First-principles data

compound; space group; case; method; remark; volume [Å³ per atom]; expt.
Ag3AsS4; Pmn21; at 1.5 GPa; DFT (r2SCAN); -; 21.6; Ag3AsS4 (Pmn21) at ambient pressure: volume 22.33 Å³/atom (diffraction)
Ga₅Cu₂Ti; I4/mmm; -; PET-OMAD-S (machine-learned potential); -; 14.1; -
AlB2-type NbB2; P6/mmm; -; MS-PBEl; -; 9.2; -
Sn₃Tl₅; P4/mmm; -; DFT (r2SCAN); -; 29.5; -
AuCoLa₂C; P4/mmm; -; MACE-MPA-0 (machine-learned potential); -; 20.8; -
Ni3Au; P63/mmc; -; HSEsol; doubtful; 12.8; -
Ga2S2Te; I41md; -2% biaxial strain in the (110) plane; DFT (r2SCAN); -; 25.3; -
W₃Ta₂; R-3m; -; AM05; -; 16.1; -
CuCNO; P6₃mc; -; DFT-LDA; -; 11.1; -
MoTaN; P4/nmm; under 6 GPa; DFT (r2SCAN); -; 12.2; MoTaN (P4/nmm) at ambient pressure: volume 12.34 Å³/atom (diffraction)
C8H6F3NO; P-1; at 4.5 GPa; r2SCAN+D3(BJ); -; 8.0; C8H6F3NO (P-1) at ambient pressure: volume 10.30 Å³/atom (150 K, diffraction)
RhHfP; Pnma; biaxial ε_∥ = -1.5%, (001) plane; hybrid DFT (HSE06); -; 14.6; -